CaV3O7 (Pnma): theory against experiment

Volume
- calculated, r2SCAN: 13.01 Å³/atom
- calculated, r²SCAN+U: 13.04 Å³/atom
- lab: 13.00 Å³/atom (200 K, diffraction)
- lab: 12.98 Å³/atom (162 K, diffraction)
- lab: 13.07 Å³/atom (diffraction)
- lab: 12.98 Å³/atom (100 K, diffraction)